At the LAK level, InPS4 (I-4) (on the r2SCAN structure) shows a calculated smallest valence-to-conduction band separation at the same k-point of 3.24 eV. When InPS4 (I-4) is measured, the band gap is 3.44 eV.